Compound	Space group	Case	Method	Result	experimental value
Li2V4O9	#85	-	r2SCAN+U+rVV10	net magnetic moment μ 0.00 μB per atom	-
RbNaCdSe2	#62	-	r2SCAN+rVV10	net magnetic moment μ 0.00 μB per atom	-
Ba2SnTe3	#31	-	r2SCAN+rVV10	net magnetic moment μ 0.00 μB per atom	-
Ba2SrHf2O7	#139	-	r2SCANh	calculated band-gap energy 4.96 eV	-
RbBiClF6	#2	-	r²SCAN	calculated band-gap energy 1.13 eV	-
Lu2Ni14As3	#160	-	r²SCAN	V/N 12.4 Å3/atom	-
Cr2V3I12	C2/m	transition: Curie	r2SCAN+rVV10 fit to orders, mean field	Curie temperature TC in the mean-field approximation (energy-mapping method) 135 K	-
brannerite-type MnV2O6	C2/m	-	HSE	calculated band-gap energy 1.98 eV	band gap 1.31 eV (powder, diffuse reflectance)
V5Be2B4	#71	-	r²SCAN	shear modulus 148 GPa; tensile modulus 360 GPa	-
Sc3Fe4AlGe	#24	-	r²SCAN	energy above the lowest-energy combination of other phases 92 meV atom⁻¹; atomisation energy per atom 4.58 eV per atom; N(EF) 0.52 per eV per atom	-
Mo2FeBe3	P63/mmc	-	r²SCAN	ΔEf -0.19 eV per atom	-
MgSiO2(OH)2	#6	-	r2SCAN+D3	ΔEf -2.24 eV per atom	-
LuPtGe	#187	-	r²SCAN	ΔEf -1.13 eV per atom	-
quaternary Heusler VMnCoAl	#216	-	r²SCAN	ΔEf -0.31 eV per atom	-
UOSe	#129	-	r²SCAN	ΔEf -2.69 eV per atom	-
AgSn2SbTe4	#123	-	r2SCAN+rVV10	ΔEf -0.15 eV per atom	-
TaCuSi	Pnma	no spin	r²SCAN	ΔEf -0.42 eV per atom	-
La2IrIn	Fm-3m	-	GGA-PBE	V/N 26.9 Å3/atom	-
MgNiRhGa	#216	-	r²SCAN	V/N 13.3 Å3/atom	-
(SBrF2)(BF4)	Pnma	-	r2SCAN+D4	calculated band-gap energy 4.73 eV	-
MnF4	I41md	element: Li	r2SCAN+U	mean binding energy of lithium atoms occupying interstitial voids 5.54 eV per atom; average Li insertion potential vs. Li metal 5.54 V; relative volume change on filling with lithium 11.2 %; incorporated Li content x (atoms/f.u.) 0.5; decomposition energy after filling with lithium (negative if stable) 31 meV atom⁻¹	-
LaCrSe3	#62	-	r2SCAN+rVV10	ρ 6.34 g cm⁻³; energy above the lowest-energy combination of other phases -27 meV atom⁻¹; atomisation energy per atom 4.84 eV per atom	-
CeAgSb2	#129	-	GGA-PBE	ΔEf -0.67 eV per atom	-
CaMn3B8O16	#1	double counting: following, kelvin: 600	PBEsol+DMFT at 600 K	magnetic-ion share of the DMFT DOS at the gap edge where that share is smaller (0 if gapless or if a wide band sets the gap) 58 %; DMFT average long-lived local moment per Mn atom 4.9 μ_B	-
KZnH3	#221	-	r²SCAN	net magnetic moment μ 0.00 μB per atom	-
Cs2LiCo(CN)6	#225	-	r2SCAN+rVV10	ρ 2.90 g cm⁻³; energy above the lowest-energy combination of other phases 54 meV atom⁻¹; atomisation energy per atom 5.47 eV per atom	-
La8Ni2Sb5	#1	-	r²SCAN	calculated band-gap energy 0.00 eV	-
SrMn2O4	#20	double counting: following, kelvin: 600	PBEsol+DMFT at 600 K, paramagnetic	band gap of the paramagnetic state from DMFT 1.8 eV; maximum single-axis long-lived local moment of the paramagnetic phase from DMFT 3.9 μ_B; largest unscreened (instantaneous) local moment along one axis within DMFT 3.98 μ_B	-
FeHPO3	#62	-	r2SCAN+U	V/N 9.9 Å3/atom	-
As2Te3	P1	-	rev-vdW-DF2	net magnetic moment μ 0.00 μB per atom	-
K3LaSb2	#72	-	r2SCAN+rVV10	ρ 3.15 g cm⁻³; energy above the lowest-energy combination of other phases 69 meV atom⁻¹; atomisation energy per atom 2.90 eV per atom	-
Ba3ZnMn2O6	C2	-	HSE	calculated band-gap energy 2.50 eV	-